How well do first-principles methods describe Ba3Yb2O5Te (P4/mmm)?

### Volume
| source | value | notes |
|---|---|---|
| DFT-r2SCAN | 20.53 Å³/atom | calculated |
| expt. | 20.34 Å³/atom | 180 K, diffraction |